CdO (cadmium monoxide) [P4₂/mnm]
functional: GGA-PBEsol
remark: without LO-TO splitting
maximum zone-center phonon frequency (no LO-TO splitting): 489 cm^-1
measured: CdO (rocksalt, Fm-3m): highest zone-centre phonon = 262 cm⁻¹ (infrared measurements)

TiNb2CN2 [Imm2], +1.5% uniaxial strain along [001]
functional: PET-OMAD-S (machine-learned potential)
total energy per atom referenced to zero strain: 2.507 meV per atom
uniaxial normal stress (compression negative): 5.161 GPa

Y₂Sc₂GaN₅ [C2/m]
functional: GGA-PBE
calculated direct band gap: 1.294 eV

CuGaS₂ (copper thiogallate) [P4/mmm]
functional: r2SCAN meta-GGA
atomic volume: 15.7 Å3/atom
measured: CuGaS2 (I-42d): volume = 18.75 Å³/atom (diffraction)

LiMnO₂ (lithium manganese dioxide) [Fddd]
functional: PBE+U
net spin moment: 0.00 μ_B/atom

Mo₄Ag [Fmmm], uniaxial [010] strain of +1.5%
functional: GGA-PBE
a: 3.159 angstrom
cell parameter along the b axis: 4.491 angstrom
c: 22.92 angstrom
ρ: 10.04 g cm⁻³
⟨d_NN⟩: 2.706 angstrom
shortest Mo nearest-neighbour distance: 2.696 angstrom

Li₂Ca₄AgCd [R3̄m]
functional: PBE+D3
atomic volume: 27.7 Å3/atom

TiSi2O6 [C2]
functional: SevenNet-l3i5 (machine-learned potential)
atomic volume: 15.5 Å3/atom